Calculated properties

| Compound | Symmetry | lab value | Method | Calculated direct band gap [eV] |
|---|---|---|---|---|
| Nb<sub>2</sub>O<sub>5</sub> | P2<sub>1</sub>2<sub>1</sub>2 | Nb2O5 (orthorhombic T-phase, Pbam): band gap = 3.42 eV (powder, UV-vis spectroscopy) | HSE06 hybrid DFT | 3.27 |